Calculated properties

formula  space group  case  functional  remark  result  measured
VSn₂PtS₈  -  two-dimensional crystal, -0.8% biaxial strain in its plane  PET-OMat-S (machine-learned potential)  -  elastic strain energy 1.260 meV/atom; average in-plane stress (tensile positive) -0.682 N/m  -
MnZnO₂  P1, no. 1  -  r²SCAN+rVV10  doubtful: it includes the strain energy of another functional's geometry  E_f -1.8 eV/atom  -
Cr3Se4  C2/m  on the lattice of Ni3Se4  DFT (PBE)  -  DOS within ~0.2 eV of E_F 0.413 states/eV per atom; spin polarization near E_F 69.87 %; largest local magnetic moment (spin contribution) 3.227 μB  -
In₇PAs₅Sb  R3m, no. 160  -  PET-OMAD-S (machine-learned potential)  -  average volume per atom 29 Å³/atom  -
CoNiB  Fmmm, no. 69  at 8 GPa  DFT (PBEsol)  -  magnetization M 0.2 μB/atom  -
Mg3SbBi  P3m1  -  DFT (r2SCAN)  -  frequency of the lowest Γ-point optical mode (negative values denote imaginary frequencies) 67.13 cm^-1  -
HfSeTe  P3m1, no. 156  -  PBE+D3(BJ)  -  ρ 8.025 g cm⁻³; average nearest-neighbour interatomic distance 2.736 Å; lattice parameter a 3.797 Å; c-axis lattice parameter 6.380 Å; Hf-site bond length averaged over the 6 nearest neighbours 2.772 Å  -
RuAs4  P-1  -  DFT (PBEsol)  -  electron effective mass m* 0.39 m₀  -
KI (potassium iodide)  P6₃/mmc, no. 194  -  DFT (PBE)  -  static k value 6  KI (phase not stated): static permittivity = 5.1 (long-wave electrical value)
ScBi₂GaO₆  R-3, no. 148  -2% biaxial strain in the (0001) plane  DFT (PBEsol)  -  electron effective mass m* 0.43 m₀  -
β-tin silicon  -  -  vdW-DF-cx  -  calculated energy gap 0.0 eV  Si (phase not stated): band gap = 1.12 eV (298 K, indirect, bulk)
Bi2Te3  -  sheet  rSCAN  -  conduction band minimum below the vacuum level 4.5 eV  -
VS2  -  sheet, on the lattice of NbS2  DFT (PBE)  -  valence band maximum below the vacuum level 5.9 eV  -
NbN (niobium mononitride)  P6₃mc, no. 186  -  DFT (PBE)  -  average volume per atom 13 Å³/atom  NbN (Fm-3m): volume = 10.52 Å³/atom (diffraction)
HfGeSi₄N₈  Pm, no. 6  +1.5% uniaxial strain along [010]  DFT (PBEsol)  -  elastic strain energy 3.022 meV/atom; tension-positive uniaxial stress 5.566 GPa  -
Sc3In2Al3N8  C2/m  C2/m order with 33% unlike pairs  revPBE  doubtful: it includes the strain energy of another functional's geometry  E_f -0.8 eV/atom  -
In₃PAs₂  I-4m2, no. 119  -  r²SCAN0  -  calculated energy gap 1.2 eV  In3PAs2 (alloy, F-43m): band gap = 0.7 eV (0 K, transmission edge and photoluminescence)
Li₂NbSe₂  P-4m2, no. 115  +2.4% biaxial strain in the (001) plane, other dimensions held  BLYP  -  DOS within ~0.2 eV of E_F 0.962 states/eV per atom; elastic strain energy 6.174 meV/atom; mean in-plane normal stress in the tension-positive convention 1.804 GPa  -
ordered WS₁.₅Se₀.₅  P-3m1, no. 164  -  optB86b-vdW  -  calculated lowest direct band-gap energy E_dir 1.061 eV  -
MoFe2Al  I4/mmm  -1.5% biaxial strain in the (001) plane  EAM (force field)  doubtful  elastic strain energy 3.190 meV/atom; mean in-plane normal stress in the tension-positive convention -2.483 GPa  -
InGaSTe  Fmmm  -  DFT (r2SCAN)  -  average volume per atom 28 Å³/atom  -
InI  -  sheet, +1% uniaxial strain in its plane, at right angles to a shortest lattice vector, other dimensions held  PET-OMAD-S (machine-learned potential)  -  frequency of the lowest Γ-point optical mode (negative values denote imaginary frequencies) 24.79 cm^-1  -
Pt4Pb7Sb  R3  -  PET-MAD-S 1.6 (machine-learned potential)  -  shear modulus (VRH average) 12.72 GPa; Hill Young's modulus E_H 36.13 GPa; second-order elastic constant C11 90.95 GPa; second-order elastic constant C12 68.82 GPa; second-order elastic constant C13 64.41 GPa; second-order elastic constant C33 107.7 GPa  -
ordered Sc₀.₅In₀.₅N  C2/m, no. 12  -  PET-MAD-S 1.6+D3(BJ) (machine-learned potential)  -  average volume per atom 12 Å³/atom  -